CeAu2Al [#225], on the lattice of CeAu2In by TASK -> density of states within about 0.2 eV of the Fermi level 0.837 states/eV per atom, spin polarisation near the Fermi level 45.34 %, largest spin moment on one atom 0.803 μB
LaYV$_2$O$_8$ [I-4m2, #119] by revTPSS (remark: doubtful) -> hole mass (harmonic mean over directions) 4.138 m_e
2H-TaS2 [P63/mmc], -1.5% biaxial strain in the (0001) plane by DFT (LDA) -> density of states within about 0.2 eV of the Fermi level 0.738 states/eV per atom, energy relative to the unstrained cell 7.467 meV/atom, mean in-plane stress, positive in tension -4.465 GPa
Cs$_2$ScAlTe$_4$ [C2, #5] by mBEEF -> volume 46.2 Å³/atom
wurtzite gallium monoarsenide by DFT-HSE06 -> volume 22.9 Å³/atom; vs observed: GaAs (F-43m): volume 22.59 Å³/atom (diffraction)
Al2NP [Cm], -2% uniaxial strain along [100] by DFT-PBEsol -> energy relative to the unstrained cell 3.825 meV/atom, uniaxial stress, positive in tension -4.135 GPa
Ti$_4$CuInC$_2$ [P-6m2, #187] by DFT (LDA) -> density of states within about 0.2 eV of the Fermi level 0.778 states/eV per atom
Pt3Pd [I4/mmm], -1.5% biaxial strain in the (001) plane by EAM (force field) -> volume 14.8 Å³/atom
Ba2SrCaSb2 [P-4m2] by WC (remark: doubtful: the average over energy may be far from the value at the Fermi level itself, and can even change the other way) -> density of states within about 0.2 eV of the Fermi level 1.706 states/eV per atom
ZnAsS$_3$ [C2/m, #12], +1% biaxial strain in the (001) plane by PBEsol+D3(BJ) -> energy relative to the unstrained cell 1.617 meV/atom, mean in-plane stress, positive in tension 1.462 GPa
SrCa2As2 [P-3m1] by DFT (LDA) (remark: without LO-TO splitting) -> highest zone-center phonon frequency 223 cm-1
ordered Hg$_{0.5}$Zn$_{0.5}$S [Pna2$_1$, #33], +2% biaxial strain in the (001) plane, other dimensions held by Stillinger-Weber (force field) -> lowest optical phonon at the zone centre (negative if imaginary) 57.43 cm⁻¹